Computed values

Q: What does r2SCAN0 give for ceria (ceric oxide)?
A: The maximum phonon frequency at Γ with the non-analytical term correction is 605 cm⁻¹ and the ωLO(Γ) is 605 cm⁻¹.
Measurements on it find a zone-centre LO phonon of 597 cm⁻¹ (fluorite).

Q: What does vdW-DF3-opt2 give for Tl3CuNb2Se12 [P2_1/c, no. 14]?
A: The formation energy from the elements is -0.45 eV per atom.

Task: estimate the OFR2 result for rock-salt sodium iodide.
Answer: transverse optical phonon frequency at the Γ point 120 cm⁻¹
When it is measured, the zone-centre TO phonon is 117 cm⁻¹ (infrared reflectivity oscillator fit).

Q: What does optB88-vdW give for uranium(III) nitride [Fm-3m, no. 225]?
A: The lattice constant a is 4.879 Å.
Experiment gives it a = 4.88 Å (face-centred cubic).

Task: estimate the MACE-MPA-0 (a learned potential that was trained on PBE), at its own relaxed structure and not DFT's result for alpha-KHF2 [I4/mcm].
Answer: average volume per atom 14.4 Å3/atom
Measurements on KHF2 (I4/mcm) find a volume of 13.68 Å³/atom (diffraction).

Task: estimate the rev-vdW-DF2 result for hcp scandium.
Answer: lattice constant a 3.290 Å and unit-cell edge length c 5.097 Å
Experimentally, Sc (P63/mmc) has a = 3.308, c = 5.265 Å (hcp, 293 K).

Task: estimate the r2SCANh result for PtPb [P63/mmc].
Answer: formation energy from the elements -0.36 eV per atom
As measured, it has a formation enthalpy of -69 kJ/mol (give or take 0.034, by direct synthesis calorimetry).

Task: estimate the r2SCAN+rVV10 with independent particles and HSE06's gap, where absorption reaches 1 per μm result for NaCeP2Se6 [P2_1/c, no. 14] (on the r2SCAN+rVV10 structure).
Answer: computed Eg (optical) 2.95 eV

Q: What does HSE06 give for CrS [C2/c]?
A: The computed Eg is 2.00 eV.

Task: estimate the BLYP result for cadmium tetraphosphide [P2_1/c, no. 14].
Answer: average volume per atom 22.8 Å3/atom
Experiment gives it a volume of 20.67 Å³/atom (diffraction).

Task: estimate the r2SCAN+D4 result for vacancy-ordered double perovskite dicesium tin hexaiodide (remark: without LO-TO splitting).
Answer: highest optical phonon frequency at Γ 160 cm⁻¹

Task: estimate the SCAN result for PbCrO4 [P21/c].
Answer: average volume per atom 14.6 Å3/atom
Experimentally, it has a volume of 14.62 Å³/atom (diffraction).

Q: What does B3LYP give for Ba2HgS5 [Pnma, no. 62]?
A: The formation energy from the elements is -1.31 eV per atom.

Q: What does PBEsol+DMFT at 600 K with a fixed double counting, paramagnetic give for Tl4Nb2S11 [P-1, no. 2] (on the r2SCAN+rVV10 structure)?
A: The computed Eg is 1.30 eV.

Task: estimate the HSE06 result for SrIn2As2 [P63/mmc].
Answer: lattice constant a 4.248 Å and unit-cell edge length c 18.229 Å
Experimentally, it has a = 4.215, c = 18.067 Å (hexagonal).

Q: What does HSE06 give for BaV2O5(SeO3) [Pnma, no. 62] (on the r2SCAN structure)?
A: The computed Eg is 3.25 eV.
Measurements on it find a band gap of 2.13 eV (powder, UV-vis diffuse reflectance).